Calculated properties

Crystal  Symmetry  Case  Theory  Result  experiment
NiAgCu2  P4/mmm  -  DFT (r2SCAN)  density of states within about 0.2 eV of the Fermi level 0.479 states/eV per atom; mean Fermi velocity 5.021 10⁵ m/s; shear modulus (Hill average) 49.58 GPa; Young's modulus (Hill average) 134.5 GPa; elastic constant C11 195.5 GPa; elastic constant C12 128.8 GPa  -
B1 strontium oxide  -  -  DFT (LDA)  shear modulus (Hill average) 64.26 GPa; Young's modulus (Hill average) 160.1 GPa; elastic constant C11 210.4 GPa; elastic constant C12 52.31 GPa; elastic constant C44 55.92 GPa  shear modulus = 58.72 GPa (rock salt, single crystal, 300 K, Hill average from single-crystal constants, ultrasonic pulse), Young's modulus = 142.3 GPa (300 K, Hill average of single-crystal elastic constants), C11 = 173 GPa (NaCl type, single crystal, 298 K), C12 = 43.5 GPa (rock salt, single crystal), C44 = 59.5 GPa (single crystal, 200 K)
CoTiAl3  No. 156  -  DFT (PBEsol)  density of states within about 0.2 eV of the Fermi level 0.640 states/eV per atom  -
Ge3Si  No. 156  under biaxial strain of -4.5% in the (0001) plane  PET-OMat-S+D3(BJ) (machine-learned potential)  energy relative to the unstrained cell 53.03 meV/atom; mean in-plane stress, positive in tension -9.120 GPa  -
pyrite-type RhSe2  Pa-3  -  DFT (PBEsol)  bulk modulus 137 GPa  -
VMoN2  No. 25  -  DFT (r2SCAN)  formation energy -0.90 eV/atom  -
rutile germania  No. 136  under biaxial strain of +0.5% in the (001) plane  DFT (PBE)  calculated band gap 1.57 eV  unstrained GeO2 (rutile, P42/mnm): band gap = 4.68 eV
BAs (boron arsenide)  No. 187  -  GFN1-xTB (tight binding)  volume 17.3 Å³/atom  BAs (F-43m): volume = 13.63 Å³/atom (diffraction)
CdHgSeTe  P3m1  -  DFT (PBEsol)  bulk modulus 45 GPa  -
AlAs (aluminum arsenide)  -  under biaxial strain of +0.75% in the (110) plane  GFN1-xTB (tight binding)  lowest optical phonon at the zone centre (negative if imaginary) 329.5 cm⁻¹  -
hexagonal cadmium telluride  -  -  DFT (PBEsol)  bulk modulus 42 GPa  CdTe (4-coordinated): bulk modulus = 42 GPa
Ag2CuAl  No. 119  -  EAM (force field)  volume 15.8 Å³/atom  -